Simulation summary

Ni₂V₄N [Fd-3m]
functional: r2SCAN
heat of formation: -0.62 eV atom⁻¹

TlTaSe3 [Pnma]
functional: r2SCAN+rVV10
heat of formation: -0.76 eV atom⁻¹

TiSmGe [I4/mmm], non-spin-polarized
functional: r2SCAN
heat of formation: -0.70 eV atom⁻¹

RuCaO₄ [Cmcm]
functional: r2SCAN
heat of formation: -1.72 eV atom⁻¹

Ru₆₃Sb [Fmm2]
functional: r2SCAN
heat of formation: 0.01 eV atom⁻¹

Bi₈AlNi₈Pr₇ [F-43m]
functional: HSE06
heat of formation: -0.72 eV atom⁻¹

AgIrBaH₆ [F-43m]
functional: r2SCAN
heat of formation: -0.37 eV atom⁻¹

AlAcO₃ [Pm-3m]
functional: r2SCAN+rVV10
heat of formation: -3.68 eV atom⁻¹

CoY₆Te₂ [Amm2]
functional: r2SCAN
heat of formation: -0.72 eV atom⁻¹

Ba2PbBi2 [Immm]
functional: r2SCAN+rVV10
heat of formation: -0.89 eV atom⁻¹

Zr3O4Te2 [I4/mmm]
functional: r2SCAN
heat of formation: -2.81 eV atom⁻¹

Ru₂Y₇Te₂ [Imm2]
functional: r2SCAN
heat of formation: -0.78 eV atom⁻¹

CdMgTeSe [R3m]
functional: HSE06+D3
heat of formation: -0.88 eV atom⁻¹

MoTe₇S₈O₃₂ [P1]
functional: r2SCAN
heat of formation: -1.10 eV atom⁻¹

Hf₃MgN [Pm-3m]
functional: r2SCAN
heat of formation: -0.70 eV atom⁻¹

IrCo₈ [I4/mmm]
functional: r2SCAN
heat of formation: 0.01 eV atom⁻¹

GaIrLi [P6₃/mmc]
functional: r2SCAN
heat of formation: -0.45 eV atom⁻¹

YPO4 [P21/c]
functional: r2SCAN
heat of formation: -3.26 eV atom⁻¹

InSbTe₃ [R3m]
functional: r2SCAN+rVV10
heat of formation: -0.26 eV atom⁻¹

ScLa₂Si₂ [P4/mbm]
functional: r2SCAN+rVV10
heat of formation: -0.76 eV atom⁻¹

HoAsSe [Pnma]
functional: r2SCAN
heat of formation: -1.66 eV atom⁻¹

ZnRh₂Si [Fm-3m]
functional: r2SCAN
heat of formation: -0.69 eV atom⁻¹

BiAg₂BaSb [P4/nmm]
functional: r2SCAN+rVV10
heat of formation: -0.56 eV atom⁻¹

FeCdCl₄ [P-42c]
functional: r2SCAN+U+rVV10
heat of formation: -1.18 eV atom⁻¹

Al₇AgBa₂ [P-4m2]
functional: r2SCAN
heat of formation: -0.27 eV atom⁻¹

cubic BaZrO3 [Pm-3m], no spin
functional: r2SCAN
heat of formation: -3.60 eV atom⁻¹
observed: BaZrO3 (cubic perovskite, Pm-3m): formation enthalpy = -1780 kJ/mol (powder, 298.15 K, emf third-law analysis combined with binary oxide data)

BaHI [P4/nmm]
functional: HSE06
heat of formation: -1.38 eV atom⁻¹

Ga₃Co₈Mn₄Si [Pm-3m]
functional: r2SCAN
heat of formation: -0.30 eV atom⁻¹

LaC [I4/mmm]
functional: r2SCAN
heat of formation: 0.24 eV atom⁻¹

ZrMoMn [Imma]
functional: r2SCAN
heat of formation: -0.11 eV atom⁻¹

Mn5Si3-type Y₅Si₃
functional: r2SCAN+rVV10
heat of formation: -0.80 eV atom⁻¹

Ba3Pt2Zn2As4 [P-3m1]
functional: r2SCAN
heat of formation: -0.98 eV atom⁻¹